Simulation summary

formula & space group & system & theory & remark & result & measured \\
\hline
β-CuI & P-3m1 & - & r2SCAN+rVV10 & - & V/N 26.2 Å3/atom & CuI (F-43m): volume 29.08 Å³/atom (diffraction) \\
LuRu$_{2}$RhB$_{2}$ & Cmmm & - & BLYP & - & average DOS within approximately ±0.2 eV of the Fermi level 0.555 states/eV per atom & - \\
Li$_{2}$H$_{4}$O$_{2}$BrI & Pmm2 & +1% uniaxial strain along [001] & LDA & - & lowest zone-center optical phonon frequency (negative if imaginary) 50.39 cm^-1; average electronic part of the relative permittivity 3.409; direction-averaged n(0) 1.846 & - \\
LiCoO2 & Pmmn & - & r²SCAN & - & V/N 8.0 Å3/atom & LiCoO2 (R-3m): volume 8.04 Å³/atom (298 K, diffraction) \\
CsRb$_{2}$ReO$_{4}$ & I-4 & - & r²SCAN & - & hole effective mass m$_{h}$* harmonically averaged over directions 3.939 m0 & - \\
LaRuZnB2 & I-4m2 & - & PBEsol & - & lowest zone-center optical phonon frequency (negative if imaginary) 99.95 cm^-1; phonon resistivity ρ$_{ph}$ perpendicular to c at T = 300 K 32.95 μΩ cm; phonon-limited electrical resistivity ρ$_{c}$ at 300 K 54.26 μΩ cm; electron-phonon coupling parameter 0.664; electronic mean free path ℓ at 300 K 2.947 nm & - \\
Sr$_{2}$MgZnN & P4/mmm & - & MACE-MPA-0 (machine-learned potential) & - & single-crystal elastic constant C44 30.12 GPa; ν (Hill average) 0.219; speed of sound (longitudinal, polycrystalline) 4.444 km/s; transverse wave speed c$_{T}$ in a polycrystalline solid 2.667 km/s; Debye temperature (elastic) 303.6 K & - \\
Sr2MgSbAs & Cmc21 & - & HSE06 & doubtful: it includes the strain energy of another functional's geometry & mixing energy relative to Sr$_{2}$MgSb$_{2}$ and Sr$_{2}$MgAs$_{2}$ in the Cmc21 structure -2.307 meV per atom & - \\
AlB$_{3}$Sb$_{4}$ & R3m & - & HSE06 & - & V/N 20.4 Å3/atom & - \\
SnPt$_{3}$Se$_{8}$ & C2/m & - & rVV10 & - & average DOS within approximately ±0.4 eV of the Fermi level 0.237 states/eV per atom; Hill-averaged shear modulus G$_{H}$ 26.06 GPa; aggregate Young's modulus Y (VRH) 66.13 GPa; ν (Hill average) 0.269 & - \\
YNbAl4 & F-43m & - & HSE06 & without LO-TO splitting & highest Γ-point phonon frequency 471 cm^-1 & - \\
LaNiSb & F-43m & on the lattice of LuNiSb & LDA (VWN) & - & calculated electronic band gap 0.52 eV & - \\
BeHgZnSe3 & Imm2 & - & PBEsol & - & ΔH$_{f}$ -0.51 eV per atom & - \\
Pb$_{2}$Sb$_{2}$O$_{7}$ & C2/m & - & PBEsol & - & average distance from the Pb site to its 6 nearest neighbors 2.515 Å & - \\
ordered In$_{0.5}$Ga$_{0.5}$As$_{0.5}$Sb$_{0.5}$ & P-4m2 & - & LAK & doubtful: it includes the strain energy of another functional's geometry & ΔH$_{f}$ -0.32 eV per atom & - \\
IrRh$_{2}$Pt & I-4m2 & - & HSE06 & - & lowest zone-center optical phonon frequency (negative if imaginary) 140.5 cm^-1 & - \\